DFT results

WSSe (space group P-3m1), -0.8% biaxial strain in the (0001) plane by HSE06+D3(BJ) → calculated smallest direct gap 2.238 eV; vs measured: WSSe (alloy, P63/mmc): optical gap 1.77 eV (1 layer, micro-photoluminescence peak)
YCr2Ga2C (space group P4/mmm, no. 123) by DFT (LDA) → volume 13.7 Å³ per atom
Mg6Pd2Cu (space group P-3m1) by r2SCAN+SOC → calculated band gap 0.00 eV
Ga2Se2S (space group Cm, no. 8) by DFT-r2SCAN → formation energy -0.73 eV per atom
SrNi (space group P6_3/mmc, no. 194), at the lattice parameters of BaNi by DFT-r2SCAN → mean distance to the nearest neighbour 2.777 Å, mean distance from the Sr site to its 6 nearest neighbours 3.202 Å
Ti4CN2 (space group I-4m2, no. 119) by r2SCAN+D3(BJ)-ATM+SOC → volume 10.9 Å³ per atom
ordered MoSi0.5Ge0.5 (space group Pmmm, no. 47) by BEEF-vdW → density of states within about 0.2 eV of the Fermi level 0.859 states/eV per atom, mean Fermi velocity 5.010 10⁵ m/s, Drude plasma energy (mean over directions) 7.223 eV, resistivity times mean free path, ρλ (mean over directions) 5.911 10⁻¹⁶ Ω m²
Mo2Ti3Mn (space group R-3m, no. 166) by DFT-r2SCAN (remark: without LO-TO splitting) → highest zone-center phonon 417 cm⁻¹
Al3P2Bi (space group P-4m2) by r2SCAN+D4 → hole mass (harmonic mean over directions) 0.303 m_e
AgHg2GaTe4 (space group I-42m) by DFT-PBEsol → volume 32.1 Å³ per atom
MgAg2SnTe4 (space group P-42m, no. 111) by DFT-PBEsol (remark: without LO-TO splitting) → highest zone-center phonon 257 cm⁻¹
Mn2CoSn (space group F-43m), +1% biaxial strain in the (111) plane by WC (remark: doubtful: the run may have ended in a false, metastable or unconverged electronic or spin state) → magnetic moment 1.93 μB per atom; vs measured: unstrained Mn2CoSn (F-43m): saturation moment per atom 0.745 μB (polycrystal, 5 K, SQUID)
Zn2Si (space group Fm-3m, no. 225) by r2SCAN+D3(BJ) → formation energy 0.11 eV per atom
In4P3Te (space group Pm-3m, no. 221) by DFT-r2SCAN → density of states within about 0.4 eV of the Fermi level 0.330 states/eV per atom
Ag5In (space group P-62m, no. 189) by AM05 → formation energy -0.05 eV per atom
CuAl2-type iron digermanide, -2.4% [001] uniaxial strain, lateral dimensions fixed by r2SCAN+rVV10 → magnetic moment 0.53 μB per atom